crystal  symmetry  measured  method  average volume per atom [Å³/atom]
Rb₂TeBr₃Cl₃  Fmm2  -  MACE-MPA-0 (machine-learned potential)  36
ordered Ge₀.₅Si₀.₅O₂  Cmmm  -  PBEsol  9
BaTeS₂  P4̄2₁m  -  PBEsol  25
Cd₂CaP₂  P3̄m1  volume = 22.28 Å³/atom (diffraction)  SevenNet-l3i5 (machine-learned potential)  23
NiClBr  R3m  -  PET-OMat-S+D3(BJ) (machine-learned potential)  21
AgW₂  Fmmm  -  PBE  17
WSeS  C2/m  -  GFN1-xTB (tight binding)  18
AlCuNi  P3m1  -  PET-OMat-S (machine-learned potential)  12
TaYBr₇Cl  P1  -  PBE+D3(BJ)  32
ordered MoSe₀.₅Te₁.₅  Pmm2  -  rev-vdW-DF2  24
Ga₄PNAs₂  Pm  -  PBE  20
In₂AlCu₃O₆  C2/m  -  r2SCAN  12